First-principles data

With PBE, we obtain for ordered AlP0.8Sb0.2 in Imm2 a CBM effective mass of 0.34 m0. With PBE, we obtain for the tin lead silicide Sn2PbSi in R3m a DOS within ~0.2 eV of E_F of 0.120 states/eV per atom. Calculations on the cobalt iridium silicide Co2IrSi6 in P-3m1 with PBEsol yield an E_form of -0.6 eV/atom. With LDA, we obtain for the calcium bismuth iodide Ca4BiI5 in I4/mmm a theoretical band gap of 1.6 eV. Calculations on tetra-auricupride (CuAu) ((001) biaxial strain, ε = +1%) with r2SCAN yield an average volume per atom of 15 Å³ per atom. When unstrained CuAu (P4/mmm) is measured, the volume is 14.39 Å³/atom (diffraction). With PBE, we obtain for SnSi3C2Ge2 in Cm (-1% biaxial strain in the (010) plane) an a-axis lattice constant of 16.15 Å, a cell parameter along the b axis of 3.067 Å, a c lattice constant of 5.251 Å, a mass per unit volume of 4.785 g/cc, an average nearest-neighbor distance of 2.079 Å and a minimum first-shell coordination distance d_min of Ge of 2.476 Å. Calculations on ordered SnS0.375Se0.375Te0.25 in Pm (+1.5% uniaxial strain parallel to [100]) with HSE06@PBE (remark: doubtful: the k-points may have missed a band edge, or a crossing of bands) yield a theoretical band gap of 0.7 eV. Calculations on ordered Mg0.375Hg0.625S0.875Se0.125 in P3m1 with PBEsol yield an average volume per atom of 25 Å³ per atom. Calculations on ordered Ta0.5Nb0.5As0.5P0.5 in Imm2 ((001) biaxial strain, ε = +2%) with PET-MAD-S 1.6 (machine-learned potential) yield an average volume per atom of 17 Å³ per atom. Calculations on ordered In0.4Ga0.4Al0.2As in Cm (in the unit cell of In2Ga2AlP5) with RPBE yield a theoretical band gap of 0.7 eV. With PBE+D3(BJ), we obtain for W2S3Se in Cm (-2% biaxial strain in the (100) plane) an a-axis lattice constant of 12.54 Å, a cell parameter along the b axis of 3.124 Å, a c lattice constant of 5.405 Å, a mass per unit volume of 8.601 g/cc, an average nearest-neighbor distance of 2.416 Å and a minimum first-shell coordination distance d_min of S of 2.392 Å. With r2SCAN, we obtain for the barium lead tin oxide BaPbSn2O6 in P4/mmm (remark: doubtful) a directional harmonic mean hole mass ⟨1/m_h*⟩⁻¹ of 1.447 m0. With rVV10, we obtain for ordered W0.5Mo0.5S0.5Te1.5 in P3m1 (-1% uniaxial strain parallel to [1-100]) a strain averaged over the two transverse directions of 0.210 %. Calculations on the Li-Pr-Tl compound LiPrTl2 in R-3m (-3.6% (10-10) biaxial strain, out-of-plane dimension fixed) with PBE yield an average nearest-neighbor distance of 3.111 Å, a minimum first-shell coordination distance d_min of Li of 3.094 Å and a longest Li bond length in the first coordination shell of 3.298 Å. Calculations on the Be-Fe-Ni compound BeFeNi2 in P4/mmm with PBE yield a DOS within ~0.2 eV of E_F of 0.531 states/eV per atom, a spin polarization near E_F of -24.01 % and a maximum atom-resolved spin moment of 2.599 μB. With r2SCAN+D3(BJ), we obtain for ordered MoSe1.5Te0.5 in Imm2 ((010) biaxial strain, ε = -3%) a directional harmonic mean hole mass ⟨1/m_h*⟩⁻¹ of 0.719 m0, a strain energy of 26.88 meV atom⁻¹ and a mean in-plane normal stress in the tension-positive convention of -6.768 GPa. Calculations on ordered Ba0.5Sr0.5ZrO3 in P4/mmm with PBEsol yield a theoretical minimum direct band gap of 3.279 eV. With r2SCAN+D3(BJ)-ATM, we obtain for Ga3InN3As in Amm2 an E_form of -0.3 eV/atom. With PBEsol, we obtain for the yttrium scandium nitride Y2Sc3N5 in C2/m a minimum first-shell coordination distance d_min of Y of 2.323 Å and a longest Y bond length in the first coordination shell of 2.424 Å. Calculations on the strontium aluminum zirconium oxide SrAl2ZrO6 in P4/mmm (under 8 GPa) with PBE yield a CBM effective mass of 0.60 m0. Calculations on ordered Sn0.125Si0.875C in Pm with SCAN yield a CBM effective mass of 0.35 m0. With rigid-ion Morse (force field), we obtain for scandium aluminate in C2/m ((001) biaxial strain, ε = -1.6%) a strain energy of 6.099 meV atom⁻¹ and a mean in-plane normal stress in the tension-positive convention of -5.591 GPa. Calculations on NaCl-type strontium sulfide with PBE yield a mass per unit volume of 3.565 g/cc, an average nearest-neighbor distance of 3.032 Å, an a-axis lattice constant of 6.064 Å and a mean Sr-site bond distance (CN = 6) of 3.032 Å. Experimentally, it has a density of 3.7 g/cm³ (cubic, 288 K) and a = 6.02 Å (298 K). Calculations on ordered Hf0.5Zr0.5O2 in Pmmn (+1.6% uniaxial strain parallel to [001]) with PBEsol yield a theoretical band gap of 4.1 eV.